Sr2CrWO6 double perovskite (I4/m): theory against experiment

### Lattice constant a
| source | value | notes |
|---|---|---|
| DFT-PBEsol | 5.498 Å | calculated |
| expt. | 5.526 Å | 10 K, neutron powder diffraction |

### Lattice constant c
| source | value | notes |
|---|---|---|
| DFT-PBEsol | 7.772 Å | calculated |
| expt. | 7.814 Å | 10 K, neutron powder diffraction |